Simulation summary

gamma′-TaCo3 | DFT-PBEsol | formation enthalpy: -0.27 eV/atom
SnPtS4 (P2/m) | PET-MAD-S 1.6+D3(BJ) (machine-learned potential) | formation enthalpy: -0.57 eV/atom
TiSn3S7Se (Cm), sheet, 1 layer | PET-OMat-S+D3(BJ) (machine-learned potential) | formation enthalpy: -0.60 eV/atom
NbSTe (R3m), sheet, 1 layer | MS2 (remark: doubtful: it includes the strain energy of another functional's geometry) | formation enthalpy: -0.79 eV/atom
Si2SeS3 (C2) | PET-OMat-S (machine-learned potential) | formation enthalpy: -0.58 eV/atom
ordered Sb2Se1.5Te1.5 (C2/m) | PET-OMat-S (machine-learned potential) | formation enthalpy: -0.19 eV/atom
FeB-type TiSi (Pnma) | PET-OMAD-S (machine-learned potential) | formation enthalpy: -0.86 eV/atom [experiment: formation enthalpy = -39.2 kcal/mol (298 K)]
tetragonal rutile vanadium(IV) oxide | DFT (LDA) | formation enthalpy: -2.70 eV/atom [experiment: formation enthalpy = -713 kJ/mol (tetragonal)]
Ge2CO2 (I-4m2) | DFT (LDA) (remark: doubtful: it includes the strain energy of another functional's geometry) | formation enthalpy: -0.83 eV/atom
SnSb2S2Te2 (R3m), sheet, 1 layer | optB88-vdW | formation enthalpy: -0.24 eV/atom
ordered AgIn0.5Al0.5Se2 (I-4) | MACE-MPA-0 (machine-learned potential) | formation enthalpy: -0.54 eV/atom
GaAl2Sb3 (P3m1) | PET-MAD-S 1.6 (machine-learned potential) | formation enthalpy: -0.25 eV/atom
GeCSn14 (F-43m) | DFT (r2SCAN) | formation enthalpy: 0.23 eV/atom
molybdenum monophosphide (MoP) (P-6m2) | DFT-PBE (remark: doubtful: it includes the strain energy of another functional's geometry) | formation enthalpy: -0.68 eV/atom
ordered NiGe0.5Si0.5 (Pmn21) | DFT (LDA) (remark: doubtful: it includes the strain energy of another functional's geometry) | formation enthalpy: -0.47 eV/atom
ordered Ge1.5Si1.5N4 (Pm) | PET-MAD-S 1.6 (machine-learned potential) | formation enthalpy: -0.74 eV/atom
Al2InGa9N12 (Cm) | DFT (r2SCAN) (remark: doubtful: it includes the strain energy of another functional's geometry) | formation enthalpy: -0.72 eV/atom
pyrite-type platinum diarsenide | PET-OMat-S (machine-learned potential) | formation enthalpy: -0.52 eV/atom [experiment: formation enthalpy = -176 kJ/mol, or -0.607 eV per atom (give or take 0.051, at 298 K, from decomposition pressures by torsion effusion)]
PdSeTe (Pca21) | PET-OMAD-S (machine-learned potential) | formation enthalpy: -0.30 eV/atom
VMnP (P4/nmm) | DFT-PBEsol (remark: doubtful: it includes the strain energy of another functional's geometry) | formation enthalpy: -0.77 eV/atom
ordered Na0.5Li0.5LaTi2O6 (I4/mmm) | vdW-DF2 (remark: doubtful: it includes the strain energy of another functional's geometry) | formation enthalpy: -3.35 eV/atom
Sc3Ga5BAl3N12 (P31m) | MACE-MPA-0 (machine-learned potential) | formation enthalpy: -0.98 eV/atom
RbTlCl3 (Fm-3m) | DFT (r2SCAN) | formation enthalpy: -1.48 eV/atom
ordered ZnS0.5Se0.5 (R3m) | DFT (LDA) (remark: doubtful: it includes the strain energy of another functional's geometry) | formation enthalpy: -0.80 eV/atom
zircon-type hafnium(IV) silicate | DFT-PBE (remark: doubtful: it includes the strain energy of another functional's geometry) | formation enthalpy: -3.20 eV/atom [experiment: formation enthalpy = -2050.6 kJ/mol, or -3.5422 eV/atom (hafnon (zircon structure), 298 K, drop solution calorimetry)]
Rh2Co4Ni (Imm2) | DFT-PBE | formation enthalpy: 0.05 eV/atom
In5GaTe2Se4, freestanding sheet | DFT-PBEsol | formation enthalpy: -0.39 eV/atom
Sn4GeC3 (P-43m) | DFT-PBE | formation enthalpy: 0.78 eV/atom
ScGe2SbSe5 (P3m1), sheet, 1 layer | DFT (LDA) (remark: doubtful: it includes the strain energy of another functional's geometry) | formation enthalpy: -0.60 eV/atom
Cs2Al2S3O (R-3m) | DFT-PBE | formation enthalpy: -1.50 eV/atom
KYOS (Pmm2) | DFT-PBE | formation enthalpy: -2.10 eV/atom
rutile GeO2 (P42/mnm) | revTPSS (remark: doubtful: it includes the strain energy of another functional's geometry) | formation enthalpy: -1.67 eV/atom [experiment: formation enthalpy = -580.2 kJ/mol (crII, 298.15 K)]